Computed values

- SrIn4 (space group I4/mmm): hybrid DFT (HSE06) volume 30 Å³ per atom
- Ti3Ge (space group Pm-3n): mBEEF energy of formation -0.4 eV per atom
- Ga₂BaTe₄ (space group Cccm): DFT (PBEsol) energy of formation -0.8 eV per atom
- HgNa₂Te₂ (space group I4/mmm): N12 (remark: without LO-TO splitting) top optical phonon 202 cm⁻¹
- GaNiMo (space group P6̄2m): AM05 computed band gap 0.0 eV
- Nb₂Ca₃O₈ (space group C2/m): hybrid DFT (HSE06) volume 15 Å³ per atom
- γ-TiAl (space group P4/mmm), +1.2% shear strain between [001] and [110]: EAM (force field) lowest optical phonon at the zone centre (negative if imaginary) 271.3 cm⁻¹
- Al₂GaBP₄ (space group R3m), with the lattice vectors of GaAl₂BAs₄: PET-OMat-S (machine-learned potential) lowest optical phonon at the zone centre (negative if imaginary) 81.74 cm⁻¹
- Sc₂GeO₅ (space group Cmc2₁): hybrid DFT (HSE06) density 4.176 g/cm³, mean distance to the nearest neighbour 1.885 Å, lattice constant a 14.40 Å, lattice constant b 5.077 Å, lattice constant c 5.275 Å, mean distance from the Ge site to its 4 nearest neighbours 1.749 Å
- hexagonal vanadium diboride, uniaxially strained by +3% along [0001], zero transverse strain: hybrid DFT (HSE06) computed band gap 0.0 eV [measured: unstrained VB2 (P6/mmm): band gap 0 eV (a metal, no gap)]
- Ga₄HgP₄Te (space group R3m): PET-OMat-S (machine-learned potential) shear modulus (Hill average) 12.14 GPa, Young's modulus (Hill average) 34.21 GPa, elastic constant C11 106.8 GPa, elastic constant C12 36.00 GPa, elastic constant C13 36.62 GPa, elastic constant C33 136.2 GPa
- PdNbGe (space group P6̄m2): DFT (PBEsol) density of states within about 0.2 eV of the Fermi level 0.706 states/eV per atom, Drude plasma energy (mean over directions) 4.267 eV, Drude plasma energy (in the basal plane) 4.114 eV, Drude plasma energy (along c) 4.557 eV, resistivity times mean free path, ρλ (mean over directions) 11.16 10⁻¹⁶ Ω m², resistivity times mean free path, ρλ (in the basal plane) 12.25 10⁻¹⁶ Ω m²
- Y2SbSe (space group R-3m): WC volume 26 Å³ per atom
- BeMg₃SeTe₃ (space group Pmm2): PET-OMAD-S (machine-learned potential) (remark: without LO-TO splitting) top optical phonon 439 cm⁻¹
- PtCaN (space group P4/mmm): PET-MAD-S 1.6 (machine-learned potential) energy of formation -0.8 eV per atom
- SrO₃ (space group Aea2), external pressure of 10 GPa: optPBE-vdW volume 13 Å³ per atom